Simulation summary

tetragonal Zr4PtCu (P4/mmm) by HSE06 => near-Fermi-level density of states (DOS, window half-width ≈ 0.4 eV) 0.518 states/eV per atom
tetragonal YAu2Ga2 (P4/nmm), (100) slab, 6.4 Å thick film by r2SCAN+SOC (remark: doubtful: it includes the strain energy of another functional's geometry) => γ_surf 1.18 J/m2
Sr2GeAs2 (P21/c) by PET-OMAD-S (machine-learned potential) => formation energy -0.87 eV atom⁻¹
monoclinic Y2IrNi (P2_1/m), (100) slab, 15.6 Å thick film by HSE12+SOC => vacuum work function 2.78 eV
trigonal Ti6O (P-31c), C substituting for O (C_{O}), sublattice concentration 1/6 by HSE03 => near-Fermi-level density of states (DOS, window half-width ≈ 0.4 eV) 0.502 states/eV per atom
ScRhAs (P-62m), (10-10) surface, 22.7 Å film by HSE06 => near-Fermi-level density of states (DOS, window half-width ≈ 0.2 eV) 0.493 states/eV per atom
monoclinic Ca2HfPbO6 (P2_1/c), (010) slab, 11.6 Å thick film by r2SCAN+rVV10 (remark: doubtful: it includes the strain energy of another functional's geometry) => γ_surf 1.49 J/m2
monoclinic Ta2Pd4Au3 (C2/m), (100) slab, 8.4 Å thick film by PBEsol => vacuum work function 4.18 eV
monoclinic SrV3O8 (C2/m), (100) slab, 8.6 Å thick film by r2SCAN => mean nearest-neighbour distance 1.737 Å, slab thickness between the outermost nuclei 8.135 Å, minimum interatomic distance 1.575 Å
MoNi2 (I4/mmm), (001) surface, 10.7 Å film by r2SCAN => vacuum work function 4.17 eV
rhombohedral LaPt4CuGa2 (R-3m), (11-20) slab, 6.4 Å thick film by rev-vdW-DF2 => vacuum work function 4.59 eV
rhombohedral PtAl4Si (R-3m), (10-10) slab, 7.3 Å thick film by MACE-MPA-0 (machine-learned potential) => γ_surf 1.16 J/m2
orthorhombic La2Ni3 (Cmce), (110) slab, 6.6 Å thick film by r2SCAN (remark: doubtful: it includes the strain energy of another functional's geometry) => γ_surf 1.12 J/m2
trigonal BaOsCoO6 (P312) by PBEsol (remark: without LO-TO splitting) => highest Γ-point phonon frequency 746 cm-1
inverse Heusler Fe2CoAl, (110) slab, 9.9 Å thick film by HISS (remark: doubtful: the cells may be in different spin or electronic states, so their differences needn't come from the stated change) => near-Fermi-level density of states (DOS, window half-width ≈ 0.2 eV) 0.168 states/eV per atom, spin polarization around the Fermi energy 67.53 %, maximum atom-resolved spin moment 3.190 μB
Ca2GeO4 (Fddd) by LDA => electron effective mass 0.42 mₑ
Ca3SiO (Imma) by r2SCAN => atomic volume 20.9 A^3/atom; vs experimental value: Ca3SiO (Pnma): volume 20.98 Å³/atom (diffraction)
triclinic Na4CoO4 (P-1) by r2SCAN (remark: not the ground state) => maximum atom-resolved spin moment 3.067 μB
tetragonal Ca2Rh4InGa3 (P-4m2), neutral Ga vacancy (V_{Ga}) (5-fold site), 30-atom supercell by PBEsol => near-Fermi-level density of states (DOS, window half-width ≈ 0.4 eV) 0.503 states/eV per atom
TaMoS3Se (P3m1), Sb substituting for Se (next to 3 Ta), 1 in 6 by r2SCAN+D3(BJ) => near-Fermi-level density of states (DOS, window half-width ≈ 0.4 eV) 0.347 states/eV per atom
monoclinic VSnS4 (P2_1/c) by PBEsol+SOC => net magnetic moment μ 0.19 Bohr magnetons per atom
orthorhombic TiNbNi (Ima2), (010) slab, 9.1 Å thick film by r2SCAN => computed energy band gap 0.00 eV
monoclinic Ca3Cu4Si2 (C2/m), (010) slab, 6.0 Å thick film by SG4 => near-Fermi-level density of states (DOS, window half-width ≈ 0.2 eV) 0.777 states/eV per atom
trigonal Mo2V2S3Te5 (P3m1) by LDA => near-Fermi-level density of states (DOS, window half-width ≈ 0.4 eV) 0.428 states/eV per atom, spin polarization around the Fermi energy -14.52 %, maximum atom-resolved spin moment 0.764 μB
trigonal Cd4Zn4S5Te3 (P3m1), neutral Te vacancy (V_{Te}) (next to 1 Cd and 3 Zn), 48-atom supercell, elemental reference states by PET-OMAD-S+D3(BJ) (machine-learned potential) => defect formation energy 2.42 eV
Ta2AuAl (P4/mmm) by MACE-MPA-0 (machine-learned potential) => bulk modulus B_0 182 GPa
Ag5Ga4 (I4/mmm), (110) surface, 21.0 Å film by HSE06 (remark: doubtful: it includes the strain energy of another functional's geometry) => γ_surf 0.49 J/m2
AgCu2 (P3112), (0001) surface, 13.0 Å film by HSEsol (remark: doubtful) => vacuum work function 4.63 eV
CuAlTe2, neutral Al vacancy (V_{Al}) in a sheet, 36-atom supercell by r2SCAN+D3(BJ) => vacuum work function 4.89 eV
monoclinic NaYCoWO6 (P2_1) by r2SCAN => maximum atom-resolved spin moment 2.628 μB
hexagonal Rb2GeF6 (P6_3mc), neutral Ge vacancy (V_{Ge}), 36-atom supercell by LC-ωPBE (remark: doubtful: the cell, or its vacuum, may be too small for this result) => computed largest eigenvalue gap in the neighborhood of the Fermi level 9.565 eV, computed energy gap between occupied and unoccupied states 9.565 eV, net spin magnetic moment per cell 4 μB, maximum atom-resolved spin moment 0.719 μB
orthorhombic In2AlSb3 (Imm2), (010) slab, 13.6 Å thick film by HSE06@PBE => electron affinity (EA) 3.55 eV